Simulation summary

Formula; Symmetry; Case; Theory; Remark; Result; measured
tetragonal Ti5C2N3; I4/mmm; +0.5% (110) biaxial strain; revTPSS; -; average DOS within approximately ±0.2 eV of the Fermi level 0.331 states/eV per atom; -
trigonal magnesium germanium nitride; P3m1; +2% biaxial strain in (0001), no Poisson relaxation; DFT-r2SCAN; -; calculated electronic band gap 0.34 eV; MgGeN2 (Pna21): band gap 4.28 eV (film, optical transmittance)
hexagonal GeSi5; P-6m2; -; DFT-r2SCAN; -; "a-axis lattice constant 3.854 angstrom; c-axis lattice parameter 19.12 angstrom; ρ 2.878 g/cm³; mean NN distance 2.364 angstrom"; -
NbWS4; -; nanosheet, in-plane uniaxial ε = +2%, ⊥ shortest lattice translation; DFT-r2SCAN; -; WF 6.06 eV; -
In2AlP3; P3m1; -; DFT-HSE06; -; calculated smallest valence-to-conduction band gap at the same k-point 1.980 eV; -
HfPtSSe3; -; nanosheet, in-plane ε_xx = ε_yy = +3%; HSE06@PBE; -; calculated electronic band gap 1.42 eV; -
cassiterite (stannic oxide); -; -1% (001) biaxial strain; HSE06@PBE; -; calculated smallest valence-to-conduction band gap at the same k-point 2.446 eV; unstrained SnO2 (P42/mnm): band gap 3.6 eV (bulk)
monoclinic SnMoTe4; P2/m; -; r2SCAN+rVV10; doubtful: it includes the strain energy of another functional's geometry; formation energy per atom -0.10 eV/atom; -
Hf10FeSb5; I422; -; DFT-PBE; -; formation energy per atom -0.45 eV/atom; -
cubic K2TaNbO6; Fm-3m; -; GW (G0W0 from PBE); -; calculated electronic band gap 3.00 eV; KTa0.5Nb0.5O3 (alloy): band gap 3.6 eV
rhombohedral TaGe2Sb; R3m; -; DFT-r2SCAN; -; formation energy per atom 0.25 eV/atom; -
rhombohedral sodium niobium oxide; R3m; uniaxial strain ∥ [0001]: -0.8%; DFT-PBEsol; doubtful; directionally averaged hole effective mass (harmonic mean) 1.616 mₑ; -